Simulation summary

According to BEEF-vdW, In₃AlAs₃Sb in Pmm2 (remark: without LO-TO splitting) has a highest-frequency Γ mode without LO–TO splitting of 317 cm^-1. At the GAM level, Nb₂GaC MAX phase in P6₃/mmc (under biaxial strain of +1.6% in the (10-10) plane) shows a volume per atom of 15 Å³/atom. At the PBEsol0 level, LiO in P-62m (+1% uniaxial strain along [1-100]) shows a calculated direct band gap of 5.775 eV. Experiment gives unstrained LiO (P63/mmc) an optical gap of 3.0 eV (powder, 295 K, UV/Vis diffuse reflectance). At the GGA-PBEsol level, beta-WB shows a lowest zone-center optical phonon frequency (negative if imaginary) of 157.1 cm^-1. According to DFT-LDA, Zn₂GaPN₄ in I-4 has an electron effective mass of 0.33 m0. According to PET-OMAD-S (machine-learned potential), Ba₃MgSe₄ in Pm-3m has an elastic-constant Debye temperature T_D of 223.7 K. At the r²SCAN level, ordered Sc₀.₂₅Al₀.₇₅N in Amm2 (under biaxial strain of +1% in the (010) plane) shows a strain energy E_s of 2.452 meV per atom and an average in-plane stress (σ_xx + σ_yy)/2 (tensile > 0) of 3.626 GPa. According to MS1, In₂AuAlSb₂P₂ in P1 (at the lattice parameters of In₂GaAlSb₂P₂) has a calculated E_g of 0.0 eV. At the SOGGA level, RhZn₂Ga in P6₃/mmc shows a DOS near E_F (about ±0.2 eV) of 0.455 states/eV per atom. At the AM05+SOC level, Zr₃FeO in Pm-3m (at the lattice parameters of Zr₃TiO) shows a DOS near E_F (about ±0.2 eV) of 1.010 states/eV per atom, a maximum local spin moment of 2.728 Bohr magnetons and a maximum on-site orbital magnetic moment (absolute value) of 0.096 Bohr magnetons. According to GGA-PBEsol, ordered Ge₀.₁₂₅Si₀.₈₇₅ in Amm2 (remark: without LO-TO splitting) has a highest-frequency Γ mode without LO–TO splitting of 500 cm^-1. At the MACE-MPA-0 (machine-learned potential) level, Rh4Co in I4/m shows an E_f of 0.0 eV/atom. At the GGA-PBEsol level, PbMgSeTe in R3m shows a volumetric mass density of 6.755 g/cm³, a mean nearest-neighbour (NN) spacing of 2.909 Å, a lattice parameter along the a axis of 4.214 Å, a cell length c of 21.00 Å and an average distance from the Mg site to its 6 nearest neighbors of 2.882 Å. At the PET-OMat-S (machine-learned potential) level, Li2SnSSe2 in Imm2 shows a polycrystalline shear modulus in the Voigt-Reuss-Hill approximation of 13.34 GPa, a Hill Young's modulus E_H of 34.64 GPa, a ν_H of 0.298, a v_L (polycrystal) of 3.594 km/s, a polycrystalline transverse sound velocity of 1.928 km/s and an elastic-constant Debye temperature T_D of 219.6 K. According to DFT-LDA, BaMgPd₂Al₂ in P-3m1 has an E_f of -0.6 eV/atom. According to AK13, Ca₂TeI₂ in R-3m has a calculated direct band gap of 4.409 eV. According to DFT-LDA, TaIrNiZn in I-4m2 has an E_f of -0.4 eV/atom. According to HSE, ScTiN in P3m1 has a DOS near E_F (about ±0.2 eV) of 0.522 states/eV per atom and a Fermi-surface average of v_F of 3.278 10⁵ m/s. At the evGW0@r²SCAN level, wurtzite InAs in P63mc shows a calculated E_g of 0.4 eV. Experimentally, InAs (wurtzite, P63mc) has a band gap of 0.48 eV (nanostructure, 10 K, polarized photocurrent spectroscopy). According to MACE-MPA-0 (machine-learned potential), Ag₆BiSb in Pmm2 has a polycrystalline transverse sound velocity of 1.218 km/s and an elastic-constant Debye temperature T_D of 149.5 K. According to HISS, Lu3As2Bi in P-3m1 has a volume per atom of 25 Å³/atom. According to HSE, CaAuSi in P4/nmm has a DOS near E_F (about ±0.2 eV) of 0.424 states/eV per atom. At the MACE-MPA-0 (machine-learned potential) level, MnCo2Zn4 in R-3m shows an E_f of 0.0 eV/atom. At the HISS level, KAlSiO₄ in I-4 (under biaxial strain of +3.6% in the (110) plane) shows a calculated direct band gap of 7.025 eV.